Computed values

As measured, Te (P3121) has a volume of 34.00 Å³/atom (diffraction).
Task: estimate the PBEsol result for trigonal tellurium.
Answer: volume per atom 31.7 A^3/atom

Task: estimate the PBE result for a (11-20) slab of CGePbSi (R3m, #160) (7.7 Å thick film).
Answer: avg. NN distance rNN 2.063 angstrom, z_max − z_min of the slab's atomic positions 6.783 angstrom and shortest interatomic distance 1.774 angstrom

Q: What does r2SCAN give for Ge₅Ni₈Si₃ (Pm, #6)?
A: The enthalpy of formation is -0.33 eV per atom.

Task: estimate the WC result for a (1 1 1) slab of AgAl₃ (Pm-3m, #221) (14.1 Å thick film) (remark: doubtful: it includes the strain energy of another functional's geometry).
Answer: γ_surf 0.79 J/m²

Task: estimate the r2SCAN result for Vac_Al⁰ (site 1 of 2) in Al₂O₈TaV (Cm, #8) (pure-element reservoirs, 36-atom supercell) (remark: doubtful: it includes the strain energy of another functional's geometry).
Answer: formation enthalpy 13.44 eV

Q: What does r2SCAN give for Ti_Hf in C₄HfNb₃ (R-3m, #166) (1-in-4 replacement)?
A: The substitution energy is 0.35 eV.

Q: What does optB88-vdW give for cadmium tin diarsenide (CdSnAs₂) (R-3m, #166)?
A: The volume per atom is 24.3 A^3/atom.

Q: What does PBEsol give for TaMo3N4 (P-6m2)?
A: The C33 is 799.8 GPa, the C44 is 256.9 GPa and the VRH Poisson's ratio is 0.235.

Measurements on MoO3 (orthorhombic alpha-MoO3, Pnma) find a smallest direct gap of 3.2 eV (nanostructure, diffuse reflectance spectroscopy).
Q: What does RPBE give for a sheet of molybdite (molybdic oxide) (2-layer-thick film)?
A: The calculated Eg^dir is 2.316 eV.

Q: What does optB88-vdW give for GeSi₅ (P2₁/m, #11)?
A: The calculated VBM–CBM gap is 0.62 eV.

Task: estimate the HSE06@PBE result for a (0 1 0) slab of GeHfO₇Y₂ (Cm, #8) (13.9 Å thick film).
Answer: calculated Eg^dir 5.375 eV

Q: What does r2SCAN give for Cl₆Cu₃Li₂Na (P31m, #157) (remark: doubtful: it includes the strain energy of another functional's geometry)?
A: The energy relative to the composition-weighted average of LiCuCl₂ and NaCuCl₂ in their P3m1 forms is -6.443 meV per atom.

Task: estimate the optB88-vdW result for HfZrN2 (P-6m2).
Answer: density of states N(E) averaged over approximately EF ± 0.2 eV 0.266 states/eV per atom

Q: What does PBEsol give for Ga4Al2P3As3 (Cm)?
A: The average electron effective mass is 0.09 m_e.

Q: What does LDA give for Cᵢ⁰ in Hf₂Si₈TiW (C222, #21) (24-site supercell)?
A: The density of states N(E) averaged over approximately EF ± 0.4 eV is 0.320 states/eV per atom.

Task: estimate the PBE result for InSn (P4/mmm, #123).
Answer: volume per atom 27.8 A^3/atom

Q: What does r2SCAN give for Si substituting for Ga in InGaAlBSb4 (Cm) (1 in 4)?
A: The lattice constant a is 15.92 angstrom, the b lattice parameter is 4.248 angstrom, the c-axis length is 7.398 angstrom, the average bond length at the dopant site (4 nearest neighbors) is 2.664 angstrom and the change in average atomic volume is 0.062 %.

Q: What does r2SCAN give for GeSiTiZr (Pm, #6)?
A: The density of states N(E) averaged over approximately EF ± 0.4 eV is 0.372 states/eV per atom.

Q: What does PBE give for CoIrRu₂ (I4/mmm, #139)?
A: The volume per atom is 13.2 A^3/atom.

Q: What does rSCAN give for the (11-20) surface of NaLi5P2 (P3m1) (10.8 Å film) (remark: doubtful: it includes the strain energy of another functional's geometry)?
A: The γ_surf is 0.67 J/m².

Q: What does r2SCAN give for the (100) surface of TiW2 (C2/m) (7.8 Å film) (remark: doubtful: it includes the strain energy of another functional's geometry)?
A: The γ_surf is 3.13 J/m².

Q: What does PBE+D3(BJ) give for a neutral V-on-Ta antisite in VTaSe4 (P-6m2) (under -0.8% of biaxial strain in the (0001) plane, 24-atom cell, from the pure elements)?
A: The formation enthalpy is 0.33 eV.

Task: estimate the WC result for a (11-20) slab of AlB2-type zirconium boride (P6/mmm, #191) (9.4 Å thick film) (remark: doubtful: it includes the strain energy of another functional's geometry).
Answer: γ_surf 3.76 J/m²

Task: estimate the vdW-DF-cx result for Ta_Hf in Hf₂N₃Ti (Immm, #71) (25% Ta substitution).
Answer: density of states N(E) averaged over approximately EF ± 0.4 eV 0.381 states/eV per atom